Calculated properties

HSE06@PBE run on Ga2O3, slab cut parallel to the (100) plane, ≈12 Å thick, Ga → Al substitution at the outermost Ga sites finished: ionization energy = 8.02 eV
SevenNet-l3i5 (machine-learned potential) run on Li3PS2Se2 (C2), neutral Se vacancy, 32-atom cell, from the pure elements finished: ΔE_f = 1.12 eV
PBEsol run on Cd3MgO4 (Pm-3m) finished: shear modulus (VRH average) = 58.26 GPa, E_Hill = 154.5 GPa, Poisson's ratio from the Hill-averaged bulk and shear moduli = 0.326, speed of sound (longitudinal, polycrystalline) = 5.627 km/s, polycrystalline transverse sound velocity = 2.857 km/s, θ_D from elastic constants = 412.2 K
LDA run on CSi4 (R3m), (11-20) surface, 7.0-Å-thick slab finished: workfunction = 5.07 eV
PBE run on HfO4Si (F-43m), (110) surface, 5.8-Å-thick slab finished: computed energy gap = 0.79 eV; vs expt.: bulk HfO4Si (amorphous): band gap = 6.0 eV
LAK run on TiZr (C2/m) finished: DOS within ~0.4 eV of E_F = 1.058 states/eV per atom
LAK run on zinc-blende AlAs, (110) surface, 4.1-Å-thick slab finished: ionization energy = 5.93 eV; vs expt.: AlAs (F-43m): ionisation energy = 6 eV
PBEsol run on Nb3Sn2Ta3 (Pmm2), zirconium-for-tantalum substitution (site 2 of 2), x_Zr = 16.7% finished: a = 5.234 Å, length of lattice vector b = 5.332 Å, c-axis lattice parameter = 5.290 Å, mean distance between the dopant and its 14 nearest neighbours = 3.086 Å, per-atom volume change ΔV/V_0 = 1.479 %
r2SCAN+rVV10 run on rhombohedral Sb2Se3 (R-3m), sheet, 1 layer finished: ionization energy = 5.58 eV; vs expt.: Sb2Se3 (orthorhombic, Pbnm setting, Pnma): ionisation energy = 5.13 eV ((100) face, XPS valence band edge and secondary electron cut-off)
r2SCAN run on AsGaInSb (R3m), lead-for-indium substitution, site fraction 1/7 finished: a = 4.351 Å, c-axis lattice parameter = 21.52 Å, mean distance between the dopant and its 4 nearest neighbours = 2.821 Å, per-atom volume change ΔV/V_0 = 1.584 %
PBE+D3(BJ) run on MgO2Zn (P3m1), neutral magnesium vacancy, 36-site supercell, all Δμ = 0 relative to the elemental phases (remark: doubtful: it includes the strain energy of another functional's geometry) finished: ΔE_f = 8.92 eV
PBE+D4 run on Cd2SSe (R3m), (11-20) surface, 4.2 Å film finished: conduction band minimum below the vacuum level = 3.76 eV
r2SCAN run on AsNbP (C2/m), (100) surface, 4.0-Å-thick slab finished: workfunction = 4.33 eV
PW91 run on BiNa2NbO6 (Fm-3m) (remark: doubtful: it includes the strain energy of another functional's geometry) finished: heat of formation = -1.75 eV atom⁻¹
r2SCAN run on InS (Fm-3m) finished: V/N = 22.4 Å3/atom; vs expt.: InS (Pnnm): volume = 23.29 Å³/atom (diffraction)
LDA run on Au2MgPbSn2 (R3m), bismuth-for-lead substitution, site fraction 1/4 finished: DOS within ~0.4 eV of E_F = 0.374 states/eV per atom